- ReMo$_2$WS$_8$ (Pm), free-standing 2D crystal, 2 layers: PBE+D3(BJ) cleaving energy 0.6 J/m^2
- Pd$_5$CuP$_2$As$_2$ (Fmm2): LDA DOS near E$_F$ (about ±0.4 eV) 0.614 states/eV per atom
- ZrHgS$_3$ (R$\bar{3}$c): PBEsol electron effective mass 0.33 m_0
- TiVSe2Te2 (Pm): SevenNet-l3i5 (machine-learned potential) (remark: doubtful: it includes the strain energy of another functional's geometry) formation enthalpy -0.7 eV per atom
- NbTi$_5$N$_6$(100) (C2/m), 6.4 Å film: PBEsol DOS near E$_F$ (about ±0.2 eV) 0.337 states/eV per atom
- SnHfGeSiO$_8$ (Pmmm): MACE-MPA-0 (machine-learned potential) volume per atom 11 Å^3/atom
- HgZn$_2$Mg$_3$O$_6$(100) (C2), 9.8 Å film: PBE+U+D3(BJ) CBM depth below vacuum 4.6 eV
- Ga3AlN4 (P3m1): GLLB-SC calculated E$_g$^dir 3.519 eV [experiment: Ga3AlN4 (alloy, P63mc): band gap 3.95 eV (film, 106 nm, 300 K, spectroscopic ellipsometry)]